Computed values

Task: estimate the PBEsol result for γ-Si₃N₄.
Answer: theoretical widest band gap in the vicinity of the Fermi level 3.290 eV and theoretical highest occupied to lowest unoccupied eigenvalue gap 3.290 eV
Experiment gives it a band gap of 4.8 eV (cubic spinel, powder, soft X-ray absorption and emission spectroscopy).

Q: What does PBE give for monoclinic Sr₂MgB₂S₆ (C2/m)?
A: The theoretical widest band gap in the vicinity of the Fermi level is 1.535 eV and the theoretical highest occupied to lowest unoccupied eigenvalue gap is 1.535 eV.

Task: estimate the PBE+D3(BJ) result for Cu2O (Pn-3m).
Answer: theoretical widest band gap in the vicinity of the Fermi level 0.387 eV and theoretical highest occupied to lowest unoccupied eigenvalue gap 0.387 eV
In the lab, it shows a band gap of 2.1 eV (cuprite).

Q: What does PBEsol give for Bi_Si in Si (site fraction 1/54)?
A: The theoretical widest band gap in the vicinity of the Fermi level is 0.399 eV and the theoretical highest occupied to lowest unoccupied eigenvalue gap is 0.000 eV.
Experiment gives undoped Si (crystalline, Fd-3m) a band gap of 1.1 eV.

Q: What does HSEsol give for tetragonal Li₄PbSe₂I₂ (P4/mmm)?
A: The theoretical widest band gap in the vicinity of the Fermi level is 1.558 eV and the theoretical highest occupied to lowest unoccupied eigenvalue gap is 1.558 eV.

Task: estimate the r2SCAN+rVV10 result for monoclinic HfTiGe₂Te₈ (Cm).
Answer: theoretical widest band gap in the vicinity of the Fermi level 0.287 eV and theoretical highest occupied to lowest unoccupied eigenvalue gap 0.287 eV

Task: estimate the PBE+D3 result for rhombohedral In₃GaO₆ (R3).
Answer: theoretical widest band gap in the vicinity of the Fermi level 1.356 eV and theoretical highest occupied to lowest unoccupied eigenvalue gap 1.356 eV

Q: What does HSE06 give for N_C in a sheet of C (12.5% N-doped, at an in-plane biaxial strain of +1.5%) (remark: doubtful)?
A: The theoretical widest band gap in the vicinity of the Fermi level is 0.508 eV.